Computed values

compound & space group & experiment & method & result \\
\hline
orthorhombic Co$_5$Y$_2$B$_4$ & Fmmm & - & r2SCAN & shear modulus 108 GPa; Young's modulus 273 GPa \\
rhombohedral Ru$_3$NiY$_2$ & R$\bar{3}$m & - & r2SCAN & magnetic moment 0.00 μB/atom \\
SrY2O4 & Pnma & volume = 14.58 Å³/atom (diffraction) & r2SCAN & volume 14.6 Å³/atom \\
rhombohedral GaS (gallium monosulfide) & R$\bar{3}$m & - & a photovoltaic cell's simulation (drift-diffusion, with HSE06's gap and AMSET on r²SCAN's bands) & cell efficiency under the laser at 450 nm 44.2 %; fill factor under the laser at 450 nm 73 %; short-circuit current per watt under the laser at 450 nm 335 mA/W; open-circuit voltage under the laser at 450 nm 1.81 V \\
tetragonal Ni$_3$Co$_3$Fe & I4mm & - & r2SCAN & density 9.00 g/cm³; energy above competing phases 52 meV/atom; cohesive energy 4.69 eV/atom; states at Fermi level 0.73 per eV per atom \\
hexagonal GaScO$_3$ & P6$_3$cm & - & PBE0 & computed band gap 5.71 eV \\
BaSn3 & I4/mmm & BaSn3 (P63/mmc): volume = 30.93 Å³/atom (120 K, diffraction) & r2SCAN & volume 31.9 Å³/atom \\
rhombohedral NaBS$_2$ (sodium metathioborate) & R$\bar{3}$c & - & derived from diffusion Monte Carlo on cohesion (with LDA's fixed nodes) and from the RPA on formation and cohesion (on r²SCAN's orbitals) & shortfall of the RPA's cohesive energy 0.17 eV per atom \\